Computed values

* matlockite-type BaClF (P4/nmm, no. 129): DFT-PBEsol compression modulus 48 GPa [lab value: bulk modulus 62 GPa]
* alpha-Al2O3: B3LYP compression modulus 248 GPa [lab value: bulk modulus 252 GPa (sapphire, 298 K)]
* monoclinic CaSi2O5: rev-vdW-DF2, Reuss's bound, as under hydrostatic pressure compression modulus 162 GPa [lab value: bulk modulus 178.2 GPa (single crystal, single-crystal X-ray diffraction to 5.9 GPa)]
* Cd2SiO4 (Fddd): DFT-r2SCAN compression modulus 130 GPa [lab value: bulk modulus 119.5 GPa (thenardite structure, high-pressure structure refinement)]
* CuAs2O4 (P42/mbc): rVV10, Reuss's bound, as under hydrostatic pressure compression modulus 33 GPa
* CsSCN (Pnma): r2SCAN0 compression modulus 14 GPa [lab value: bulk modulus 13.2 GPa (adiabatic)]
* cubic NaClO3: optB88-vdW compression modulus 32 GPa [lab value: bulk modulus 24.6 GPa (isothermal)]
* crednerite CuMnO2: PBE+D3, Reuss's bound, as under hydrostatic pressure compression modulus 98 GPa [lab value: bulk modulus 116 GPa (monoclinic distorted delafossite, powder, synchrotron XRD in diamond anvil cell)]
* Ca2N (R-3m, no. 166): optB88-vdW, Reuss's bound, as under hydrostatic pressure compression modulus 35 GPa [lab value: bulk modulus 45 GPa (synchrotron powder XRD in a diamond-anvil cell at room temperature)]
* B31 NiSi: optB86b-vdW compression modulus 171 GPa [lab value: bulk modulus 165 GPa (powder, 300 K, synchrotron X-ray diffraction in a diamond anvil cell)]
* ZrSiS (P4/nmm): DFT-HSE06 compression modulus 141 GPa [lab value: bulk modulus 141 GPa (tetragonal PbFCl-type, high-pressure synchrotron XRD)]
* PdCrO2 (R-3m, no. 166): DFT-PBE compression modulus 168 GPa
* wulfenite (PbMoO4) (I41/a): LAK compression modulus 76 GPa [lab value: bulk modulus 64 GPa (scheelite type, 298 K, K' fixed at 4)]
* TbVO4 (I41/amd): DFT-PBEsol compression modulus 140 GPa [lab value: bulk modulus 122 GPa (zircon, powder, 300 K, high-pressure synchrotron XRD)]
* diamond cubic Si: AM05 compression modulus 92 GPa [lab value: bulk modulus 98 GPa (cubic diamond, 298 K)]
* spinel ZnFe2O4 (Fd-3m, no. 227): PBE+U compression modulus 159 GPa [lab value: bulk modulus 174 GPa (powder, synchrotron X-ray diffraction in He or Ne)]
* perovskite KZnF3 (Pm-3m, no. 221): r2SCAN+D3 compression modulus 87 GPa [lab value: bulk modulus 80 GPa (adiabatic)]
* calcite CaCO3 (R-3c, no. 167): BLYP compression modulus 71 GPa [lab value: bulk modulus 76.8 GPa (calcite, isotropic polycrystalline average)]
* chalcopyrite CuGaS2: LAK, under hydrostatic pressure compression modulus 84 GPa [lab value: bulk modulus 94 GPa (chalcopyrite)]
* half-Heusler TiCoSb (F-43m, no. 216): DFT-r2SCAN compression modulus 154 GPa
* diamond-cubic Ge (Fd-3m): r2SCAN+D3 compression modulus 74 GPa [lab value: bulk modulus 77.2 GPa (diamond, 298 K)]
* layered perovskite Sr2RuO4: MS2 compression modulus 146 GPa
* Be3Mn4Si3O12S (P-43n): rev-vdW-DF2 compression modulus 115 GPa [lab value: bulk modulus 111 GPa (helvite, single crystal, single-crystal compression)]
* Li2O (Fm-3m, no. 225): rev-vdW-DF2 compression modulus 82 GPa [lab value: bulk modulus 90 GPa (anti-fluorite)]